DFT results

r2SCAN+rVV10 predicts that MgSi2P2Cl2 in R3m has a volume per atom of 21.4 Å3/atom.

r2SCAN+rVV10 predicts that BaB3N3F2 in P-3 has a volume per atom of 12.6 Å3/atom.

r2SCAN gives Li4PdGeTe in R3m a volume per atom of 18.3 Å3/atom.

r2SCANh predicts that LiSr2Al(CN2)4 in Pbcn has a volume per atom of 13.0 Å3/atom.

vdW-DF3-opt2 predicts that CsCaInS3 in Cmcm has a volume per atom of 29.1 Å3/atom.

r2SCAN predicts that Mg3TaON3 in R3m has a volume per atom of 10.0 Å3/atom.

r2SCAN gives MgWO4 in P-1 a volume per atom of 16.7 Å3/atom. In the lab, MgWO4 (P2/c) shows a volume of 10.98 Å³/atom (diffraction).

r2SCAN predicts that Sr3In4Ga2As6 in P63mc has a volume per atom of 27.2 Å3/atom.

r2SCAN gives Mo2N (dimolybdenum nitride) in I41/amd a volume per atom of 12.0 Å3/atom. As measured, it has a volume of 11.76 Å³/atom (diffraction).

PBEsol gives Ti2B2C in P63/mmc a volume per atom of 9.0 Å3/atom.

r2SCAN gives Tb2MgNi6Al9 in P6/mmm a volume per atom of 15.3 Å3/atom.

r2SCAN+rVV10 predicts that ordered Sc0.5Ga0.5N in P3m1 has a volume per atom of 11.6 Å3/atom.

r2SCAN gives NiAl2 in Fm-3m a volume per atom of 15.0 Å3/atom.

HSE06 predicts that Pb2FeOsO6 in I4mm has a volume per atom of 13.0 Å3/atom.

r2SCAN+rVV10 gives Li2In4AlAs3Se4 in C2 a volume per atom of 25.9 Å3/atom.

r2SCAN predicts that Mn2PN3 in Cmc21 has a volume per atom of 11.0 Å3/atom.

r2SCAN gives HgTiS2 in P63/mmc a volume per atom of 23.1 Å3/atom.

HSE06 gives Mg2AsN3 in Cmc21 a volume per atom of 11.9 Å3/atom.

r2SCAN gives SiOSe in P21/c a volume per atom of 22.4 Å3/atom.

r2SCAN gives K2GeH2 in P-1 a volume per atom of 31.6 Å3/atom.

r2SCAN gives NaGaTe2 in Pna21 a volume per atom of 34.3 Å3/atom.

r2SCAN predicts that ErScZr2Ru4 in P4mm has a volume per atom of 17.4 Å3/atom.

r2SCAN+rVV10 gives Tl2HgS4 in I-42d a volume per atom of 26.9 Å3/atom.

r2SCAN gives ordered Mg0.25Hg0.75As4 in P-1 a volume per atom of 25.2 Å3/atom.

r2SCAN+rVV10 predicts that Co2Si3Se3 in R-3 has a volume per atom of 16.5 Å3/atom.

r2SCAN+rVV10 predicts that Sc2Zr8Ir9AuSb10 in Cm has a volume per atom of 21.1 Å3/atom.

r2SCAN gives Cr2AlB2 MAB phase a volume per atom of 9.4 Å3/atom.

r2SCAN predicts that Ta2B in P42/mnm has a volume per atom of 14.9 Å3/atom. Experiment gives Ta2B (I4/mcm) a volume of 13.56 Å³/atom (diffraction).

r2SCAN+rVV10 gives BaSr3In5Ga3Ge15 in R3 a volume per atom of 24.9 Å3/atom.

r2SCANh predicts that ordered Hf0.5Ti0.5O2 in P-1 has a volume per atom of 10.8 Å3/atom.

r2SCAN predicts that Ti3PdN in Pm-3m has a volume per atom of 13.7 Å3/atom.

r2SCAN gives Fe3Pt in P4/mmm a volume per atom of 13.1 Å3/atom. In experiments on Fe3Pt (Pm-3m), the volume is 12.97 Å³/atom (diffraction).